Computed values

[DFT-PBE] NiBr2 (nickelous bromide), 2D sheet, -1% uniaxial strain in its plane, at right angles to a shortest lattice vector: maximum site-projected spin moment = 1.397 μB, strain energy = 0.517 meV/atom, σ2D (uniaxial, tensile positive) = -0.441 N/m
[DFT-PBEsol] ordered Cd0.5Zn0.5O [P3m1, trigonal], +0.75% biaxial strain in the (0001) plane: cell volume per atom = 14 A^3/atom
[GFN1-xTB (tight binding)] rock-salt TiC [Fm-3m] (remark: without LO-TO splitting): highest-frequency Γ mode without LO–TO splitting = 379 cm-1
[DFT (LDA)] YInF6 [P4/mmm]: minimum optical phonon frequency ω_min at the Γ point (imaginary modes negative) = 25.60 cm-1
[revPBE] YScInN3 [I4mm, tetragonal]: cell volume per atom = 14 A^3/atom
[DFT-PBE] GeSb2Te4 (GST-124), 2D sheet, -1% uniaxial strain along a shortest lattice vector: strain energy = 0.606 meV/atom, σ2D (uniaxial, tensile positive) = -0.859 N/m
[DFT-PBEsol] TaS2 (tantalum disulphide), 2D sheet: D(E) averaged from about 0.2 eV below to about 0.2 eV above EF = 0.734 states/eV per atom, in-plane ⟨Y2D⟩ = 107.5 N/m
[LAK] Hf2SnSiO8 [I-4m2, tetragonal] (remark: doubtful): mh* (harmonic average over directions) = 3.596 m₀
[HSE06@PBE] SnHfSiO6 [P2], at 1.5 GPa: calculated Eg^dir = 5.308 eV
[DFT-PBEsol] ordered NiGe0.125Si0.875 [Cm, monoclinic], -0.8% biaxial strain in the (001) plane: D(E) averaged from about 0.4 eV below to about 0.4 eV above EF = 0.274 states/eV per atom, mean in-plane normal stress in the tension-positive convention = -2.265 GPa
[PET-OMat-S (machine-learned potential)] PtNi4 [R-3m, rhombohedral], -2% biaxial strain in the (0001) plane: cell volume per atom = 12 A^3/atom
[WC] Sn [Ia-3]: D(E) averaged from about 0.2 eV below to about 0.2 eV above EF = 0.302 states/eV per atom
[PW91] Hf5ZrN6 [P-6m2, hexagonal] (remark: doubtful: it includes the strain energy of another functional's geometry): formation energy from the elements = -1.7 eV per atom
[SevenNet-l3i5 (machine-learned potential)] Ca2ZrTiO6 [P4/mmm]: minimum optical phonon frequency ω_min at the Γ point (imaginary modes negative) = -212.6 cm-1
[SevenNet-0 (machine-learned potential)] Ta2O5 (ditantalum pentoxide) [I4/mmm, tetragonal]: cell volume per atom = 19 A^3/atom [expt.: Ta2O5 (Pmmm): volume 12.73 Å³/atom (diffraction)]
[PET-OMat-S (machine-learned potential)] Ca2TiFeO6 [P4/mmm]: minimum optical phonon frequency ω_min at the Γ point (imaginary modes negative) = -92.24 cm-1
[CHGNet 0.3.0 (machine-learned potential)] ordered MoSe1.75S0.25, 2D sheet, +1% biaxial strain in its plane: strain energy = 2.542 meV/atom, mean in-plane 2D stress (positive = tensile) = 1.190 N/m
[DFT-PBE] Ga2NP [P3m1]: D(E) averaged from about 0.2 eV below to about 0.2 eV above EF = 0.084 states/eV per atom
[DFT-PBE] LaYSc2O6 [P-6m2, hexagonal], +3% uniaxial strain along [1-100], other dimensions held: calculated band gap = 3.1 eV
[DFT-PBE] In2GaP3 [I-4m2, tetragonal]: length of lattice vector a = 4.100 angstrom, c lattice constant = 17.49 angstrom, theoretical density = 4.432 g/cm3, mean nearest-neighbour (NN) spacing = 2.493 angstrom
[PET-MAD-S 1.6 (machine-learned potential)] HfZr5N6 [C2/m, monoclinic], +1% uniaxial strain along [001]: cell volume per atom = 12 A^3/atom
[DFT-PBE] In2CeAs2 [P-3m1]: total magnetic moment per atom = 0.2 μB per atom
[DFT-HSE06] ZrS2 [P21/c]: calculated Eg^dir = 1.762 eV
[PBE+D3(BJ)] WPI [P-6m2, hexagonal]: formation energy from the elements = 0.2 eV per atom
[GLLB-SC] K4AgAuSbAs [Cm, monoclinic], +1.5% biaxial strain in the (001) plane, other dimensions held: calculated Eg^dir = 2.607 eV
[SevenNet-0 (machine-learned potential)] ordered Ta0.5Nb0.5C [P4/mmm, tetragonal]: formation energy from the elements = -0.6 eV per atom
[HSE06@PBE] ordered GeS1.5Se0.5, 2D sheet, on the lattice of Sn2S3Se (remark: doubtful): CBM depth below vacuum = 6.0 eV
[DFT-r2SCAN] Hf2ZrCN2 [Imm2, orthorhombic] (remark: doubtful: it includes the strain energy of another functional's geometry): formation energy from the elements = -1.8 eV per atom
[DFT-PBEsol] Ni4AgCuSn2 [R-3m, rhombohedral], +2.25% uniaxial strain along [0001]: D(E) averaged from about 0.2 eV below to about 0.2 eV above EF = 0.523 states/eV per atom, strain energy = 3.798 meV/atom, uniaxial stress (+ tensile, − compressive) = 3.989 GPa
[GW (G₀W₀@PBE)] HfZrSe4 [P-4m2]: calculated band gap = 0.8 eV
[PBE0] In3GaP2As2 [P3m1, trigonal]: calculated band gap = 1.3 eV
[DFT-PBE] InAlPAs [Pmm2], +1.5% biaxial strain in the (001) plane: length of lattice vector a = 4.167 angstrom, cell parameter along the b axis = 4.196 angstrom, c lattice constant = 5.751 angstrom, theoretical density = 4.091 g/cm3, mean nearest-neighbour (NN) spacing = 2.489 angstrom, shortest bond length from As to its first coordination sphere = 2.498 angstrom